DFT results

HSEsol gives ScSn (space group Cmcm) a volume of 23.0 Å³ per atom. DFT-r2SCAN gives Pd3S (space group Cmcm) a volume of 15.8 Å³ per atom. DFT-HSE06 predicts that RbZnSb (space group F-43m) has a volume of 31.1 Å³ per atom. DFT-r2SCAN predicts that N₂ScZr (space group No. 123) (uniaxial strain ∥ [110]: -1%) has a volume of 11.6 Å³ per atom. r²SCAN-L gives AuSn₂ (space group No. 166) a volume of 25.9 Å³ per atom. Experiment gives AuSn2 (Pbca) a volume of 23.72 Å³/atom (diffraction). optB88-vdW gives ZnCdBr4 (space group P2221) a volume of 31.4 Å³ per atom. DFT-r2SCAN gives Ag₈CoCu (space group No. 65) (remark: not the ground state) a volume of 16.2 Å³ per atom. MS-PBEl gives CuGaSe₂ (space group No. 156) a volume of 22.5 Å³ per atom. In the lab, CuGaSe2 (I-42d) shows a volume of 21.76 Å³/atom (293 K, diffraction). HISS gives BiInO₄ (space group No. 65) (+0.75% biaxial strain parallel to (001)) a volume of 13.0 Å³ per atom. DFT-r2SCAN gives TaMo5 (space group C2/m) a volume of 16.0 Å³ per atom. rSCAN predicts that cubic HgTe (space group No. 216) (uniaxial strain ∥ [111]: +2%) has a volume of 36.0 Å³ per atom. Experimentally, unstrained HgTe (F-43m) has a volume of 33.70 Å³/atom (diffraction). DFT-r2SCAN predicts that CsLaS₂ (space group No. 160) has a volume of 33.0 Å³ per atom.